Calculated properties

## TiPtS₄ (P3m1, #156)
PBE+D3(BJ) results
density: 5.463 g/cm³
mean distance to the nearest neighbour: 2.403 Å
lattice constant a: 3.468 Å
lattice constant c: 10.83 Å
mean distance from the Ti site to its 6 nearest neighbours: 2.435 Å

## ZnCdCu2F8 (Cccm)
PBE results
density: 5.270 g/cm³
mean distance to the nearest neighbour: 1.980 Å
lattice constant a: 7.444 Å
lattice constant b: 10.24 Å
lattice constant c: 7.557 Å

## SbGa2As3 (P3m1)
r2SCAN results
density: 5.064 g/cm³
mean distance to the nearest neighbour: 2.500 Å
lattice constant a: 3.997 Å
lattice constant c: 11.52 Å
mean distance from the Sb site to its 4 nearest neighbours: 2.897 Å

## Pb₅CdS₆ (C2/m, #12)
PBEsol results
density: 7.508 g/cm³
mean distance to the nearest neighbour: 2.817 Å
lattice constant a: 7.146 Å
lattice constant b: 12.31 Å
lattice constant c: 7.155 Å
β of the conventional cell: 109.6 °

## low-temperature monoclinic BaBiO3 (P21/c)
r2SCAN results
density: 7.880 g/cm³
mean distance to the nearest neighbour: 2.263 Å
lattice constant a: 6.203 Å
lattice constant b: 6.162 Å
lattice constant c: 10.65 Å
β of the conventional cell: 125.3 °
observed: BaBiO3 (orthorhombic): density = 7.88 g/cm³

## AlSb (F-43m)
PBE results
density: 4.101 g/cm³
mean distance to the nearest neighbour: 2.694 Å
lattice constant a: 6.222 Å
mean distance from the Sb site to its 4 nearest neighbours: 2.694 Å
observed: density = 4.218 g/cm³ (sphalerite), a = 6.136 Å (sphalerite, 298 K)

## rock-salt strontium monoselenide
r2SCAN results
density: 4.469 g/cm³
mean distance to the nearest neighbour: 3.140 Å
lattice constant a: 6.279 Å
mean distance from the Sr site to its 6 nearest neighbours: 3.140 Å
observed: density = 4.54 g/cm³, a = 6.23 Å (cF8)

## BaFeF₄ (Cmc2₁, #36)
PBEsol results
density: 4.975 g/cm³
mean distance to the nearest neighbour: 2.124 Å
lattice constant a: 4.241 Å
lattice constant b: 14.82 Å
lattice constant c: 5.717 Å
mean distance from the Fe site to its 4 nearest neighbours: 2.032 Å
observed: density = 4.74 g/cm³, a = 4.24 Å (on the paper's own axes)

## Au₂InAs (Pmn2₁, #31)
LDA results
density: 12.49 g/cm³
mean distance to the nearest neighbour: 2.666 Å
lattice constant a: 3.816 Å
lattice constant b: 6.751 Å
lattice constant c: 6.024 Å
mean distance from the Au site to its 9 nearest neighbours: 2.856 Å

## CaGa₂Al₂ (Imm2, #44)
PBEsol results
density: 3.817 g/cm³
mean distance to the nearest neighbour: 2.690 Å
lattice constant a: 4.210 Å
lattice constant b: 4.414 Å
lattice constant c: 10.93 Å
mean distance from the Ca site to its 16 nearest neighbours: 3.388 Å

## rock-salt yttrium monosulphide (Fm-3m, #225)
PBEsol results
density: 4.939 g/cm³
mean distance to the nearest neighbour: 2.730 Å
lattice constant a: 5.459 Å
mean distance from the S site to its 6 nearest neighbours: 2.730 Å
observed: density = 4.95 g/cm³ (cubic, theoretical density), a = 5.492 Å

## SrBiO₂Cl (Cmcm, #63)
PBEsol results
density: 6.186 g/cm³
mean distance to the nearest neighbour: 2.456 Å
lattice constant a: 5.688 Å
lattice constant b: 12.30 Å
lattice constant c: 5.588 Å
mean distance from the Cl site to its 16 nearest neighbours: 3.530 Å
observed: a = 5.711, b = 12.408, c = 5.589 Å (powder X-ray diffraction, on the paper's own axes)

## NbCo₂Pt (P4/mmm, #123)
r2SCAN results
density: 12.79 g/cm³
mean distance to the nearest neighbour: 2.632 Å
lattice constant a: 3.810 Å
lattice constant c: 3.632 Å
mean distance from the Pt site to its 12 nearest neighbours: 2.652 Å

## hexagonal Na3P (P63/mmc)
PBEsol results
density: 1.800 g/cm³
mean distance to the nearest neighbour: 2.868 Å
lattice constant a: 4.926 Å
lattice constant c: 8.774 Å
mean distance from the P site to its 11 nearest neighbours: 3.054 Å
observed: density = 1.74 g/cm³ (Na3As type, 298 K), a = 4.99 Å (Na3As type)

## Ca₆ZnCoTi₂O₁₂ (R32, #155)
PBEsol results
density: 4.203 g/cm³
mean distance to the nearest neighbour: 2.064 Å
lattice constant a: 9.210 Å
lattice constant c: 10.53 Å
mean distance from the Zn site to its 6 nearest neighbours: 2.166 Å

## YAlN₂ (C2/m, #12)
r2SCAN results
density: 4.815 g/cm³
mean distance to the nearest neighbour: 2.029 Å
lattice constant a: 16.84 Å
lattice constant b: 3.219 Å
lattice constant c: 5.668 Å
β of the conventional cell: 104.2 °

## Sc3InN4 (Cmmm)
LDA results
density: 5.662 g/cm³
mean distance to the nearest neighbour: 2.210 Å
lattice constant a: 6.289 Å
lattice constant b: 8.988 Å
lattice constant c: 3.172 Å
mean distance from the In site to its 6 nearest neighbours: 2.285 Å

## AgInO2 (P3m1)
LDA results
density: 6.858 g/cm³
mean distance to the nearest neighbour: 2.079 Å
lattice constant a: 3.464 Å
lattice constant c: 5.934 Å
mean distance from the In site to its 4 nearest neighbours: 2.084 Å

## Al3InP4 (P-43m), +1% biaxial strain in the (001) plane
PBEsol results
density: 3.049 g/cm³
mean distance to the nearest neighbour: 2.402 Å
shortest distance from Al to its first shell of neighbours: 2.385 Å
longest distance from Al to its first shell of neighbours: 2.386 Å
strain normal to the (001) plane: -1.070 %

## Ga₂YB₃N₆ (P3m1, #156)
PBE results
density: 4.963 g/cm³
mean distance to the nearest neighbour: 1.717 Å
lattice constant a: 2.970 Å
lattice constant c: 15.11 Å
mean distance from the Y site to its 3 nearest neighbours: 2.093 Å

## CdGeBi₂ (I-42d, #122)
r2SCAN results
density: 7.186 g/cm³
mean distance to the nearest neighbour: 2.796 Å
lattice constant a: 6.623 Å
lattice constant c: 12.71 Å
mean distance from the Bi site to its 4 nearest neighbours: 2.831 Å

## AgZr₂ (Cmmm, #65)
PBE results
density: 7.654 g/cm³
mean distance to the nearest neighbour: 3.031 Å
lattice constant a: 4.344 Å
lattice constant b: 13.27 Å
lattice constant c: 4.370 Å

## manganese metal (Fm-3m, #225)
PBEsol results
density: 8.815 g/cm³
mean distance to the nearest neighbour: 2.446 Å
lattice constant a: 3.459 Å
mean distance from the Mn site to its 12 nearest neighbours: 2.446 Å
observed: Mn (α, A12, I-43m): density = 7.43 g/cm³ (293 K)

## B2NSb (P-6m2)
rev-vdW-DF2 results
density: 4.242 g/cm³
mean distance to the nearest neighbour: 1.941 Å
lattice constant a: 3.362 Å
lattice constant c: 6.294 Å
mean distance from the Sb site to its 3 nearest neighbours: 1.941 Å